{"formula": "NbSn", "sg": "Cmcm", "case": "(001) slab, 17.7 Å film", "xc": "DFT (r2SCAN)", "WF [eV]": 3.78}
{"formula": "Mg3CdSn2O8", "sg": "Imm2", "case": "neutral O vacancy (next to 1 Cd, 1 Mg and 2 Sn), 28-atom cell, from the pure elements", "xc": "hybrid DFT (HSE06)", "E_f [eV]": 4.06}
{"formula": "PuCl₃", "sg": "P6₃/m", "case": "(0001) slab, 6.2 Å film", "xc": "LDA+U", "remark": "doubtful", "WF [eV]": 5.62}
{"formula": "Sb₂SeTe₂", "sg": "C2/m", "xc": "SevenNet-l3i5+D3(BJ) (machine-learned potential)", "K_0 [GPa]": 32, "measured": "Sb2SeTe2 (R-3m): bulk modulus = 44 GPa (powder, high-pressure X-ray diffraction)"}
{"formula": "MoSn₅", "sg": "I4/mcm", "case": "(100) slab, 3.6 Å film", "xc": "DFT (r2SCAN)", "specific surface energy [J m-2]": 0.84}
{"formula": "Sr₂Ca₃IrPd", "sg": "P1̄", "xc": "WC", "DOS within ~0.4 eV of E_F [states/eV per atom]": 0.487}
{"formula": "rhombohedral BiAlO₃", "case": "Sb(Al), 1 in 8", "xc": "DFT-PBEsol", "substitution energy [eV]": 7.07}
{"formula": "CaNiAsN", "sg": "P4/nmm", "case": "(100) slab, 7.3 Å film", "xc": "hybrid DFT (HSE06)", "WF [eV]": 3.04}
{"formula": "Cr₃WMo₂C₆", "sg": "P3m1", "case": "Mn(Cr) (site 2 of 3), 16.7% Mn", "xc": "DFT (r2SCAN)", "DOS within ~0.4 eV of E_F [states/eV per atom]": 0.324}
{"formula": "NbPdCu₄", "sg": "F4̄3m", "case": "neutral V(Pd), 24-atom cell", "xc": "DFT (r2SCAN)", "DOS within ~0.4 eV of E_F [states/eV per atom]": 0.564}
{"formula": "Co8Si", "sg": "I4/mmm", "case": "(110) surface, 20.8 Å film", "xc": "DFT (r2SCAN)", "DOS within ~0.2 eV of E_F [states/eV per atom]": 0.653, "spin polarization near E_F [%]": -53.37, "max. atomic spin moment m_s [Bohr magnetons]": 1.929}
{"formula": "ZrRhAl₅", "sg": "P4/mmm", "case": "neutral Rh(Zr), 28-atom cell, from the pure elements", "xc": "DFT (LDA)", "remark": "doubtful: it includes the strain energy of another functional's geometry", "E_f [eV]": 1.18}
{"formula": "beta1-K₂UF₆", "xc": "HISS", "computed E_g [eV]": 5.29}
{"formula": "MgFeAlO₄", "sg": "Imma", "xc": "optB88-vdW", "remark": "not the ground state", "max. atomic spin moment m_s [Bohr magnetons]": 3.913}
{"formula": "MgZn₂HgSSe₃", "sg": "Pm", "xc": "DFT (r2SCAN)", "remark": "doubtful: it includes the strain energy of another functional's geometry", "E_f [eV per atom]": -0.87}
{"formula": "PdNi₅", "sg": "P6̄m2", "xc": "DFT (r2SCAN)", "E_f [eV per atom]": 0.11}
{"formula": "Fe₃Co₂Ni", "sg": "P4mm", "case": "(110) slab, 6.9 Å film", "xc": "HISS", "remark": "doubtful: it includes the strain energy of another functional's geometry", "specific surface energy [J m-2]": 1.36}
{"formula": "Ga7P2As4Sb", "sg": "R3m", "case": "Pb substituting for Ga (site 3 of 7), 1 in 21", "xc": "HISS", "remark": "doubtful", "M_tot per cell [Bohr magnetons]": 1}
{"formula": "Pt₅Sn", "sg": "C2/m", "case": "(100) slab, 16.7 Å film", "xc": "optPBE-vdW", "WF [eV]": 5.31}
{"formula": "Sc2Te3", "sg": "C2/c", "case": "(010) surface, 18.3 Å film", "xc": "DFT-PBEsol", "ionization energy [eV]": 4.73}
{"formula": "CaZnGe", "sg": "P-62m", "case": "(10-10) surface, 17.9 Å film", "xc": "DFT (LDA)", "computed E_g [eV]": 0.00}
{"formula": "Zr₅AlSn₂", "sg": "C2/c", "case": "neutral Zr(Sn), 32-atom cell, from the pure elements", "xc": "PET-OMAD-S (machine-learned potential)", "E_f [eV]": 2.30}
{"formula": "PdNiCu", "sg": "I4mm", "case": "(110) slab, 3.7 Å film", "xc": "vdW-DF-cx", "magnetization M [μB/atom]": 0.30}
{"formula": "Ta₆Ru₅Rh", "case": "(100)-oriented film, about 12 Å thick ({110} on the underlying tetragonal axes), with Fe for the outermost Ru", "xc": "DFT-PBEsol", "DOS within ~0.2 eV of E_F [states/eV per atom]": 0.968, "spin polarization near E_F [%]": -8.03, "max. atomic spin moment m_s [Bohr magnetons]": 1.126}
{"formula": "Sn2HgBi2", "sg": "P-1", "case": "(001) surface, 5.7 Å film", "xc": "DFT (LDA)", "WF [eV]": 4.56}
{"formula": "Y₆SiTe₃S₂", "sg": "C2/m", "case": "(010) slab, 12.2 Å film", "xc": "DFT (r2SCAN)", "WF [eV]": 2.70}
{"formula": "Co₄CuSe₈", "sg": "F4̄3m", "case": "(001) slab, 14.6 Å film", "xc": "hybrid DFT (HSE06)", "DOS within ~0.2 eV of E_F [states/eV per atom]": 0.307}
{"formula": "La₃Au₂Ag₃", "sg": "P6̄2m", "case": "(101̄0) slab, 6.4 Å film", "xc": "r²SCAN+SOC", "remark": "doubtful", "DOS within ~0.2 eV of E_F [states/eV per atom]": 0.704}
{"formula": "Nb₃SiN", "sg": "Cmcm", "xc": "DFT-PBEsol", "average volume per atom [Å^3/atom]": 13.8}
{"formula": "La₁₀Sn₃Sb₃", "sg": "P6̄2m", "case": "neutral V(Sn), 32-atom cell, from the pure elements", "xc": "DFT-PBEsol", "E_f [eV]": 3.00}
{"formula": "PdZrMoSe₆", "sg": "Cm", "case": "nanosheet, 1 layer", "xc": "DFT (r2SCAN)", "DOS within ~0.2 eV of E_F [states/eV per atom]": 0.290}
{"formula": "In5P4As", "sg": "I-4", "case": "(100) surface, 18.7 Å film", "xc": "AM05", "CBM depth below vacuum [eV]": 3.43}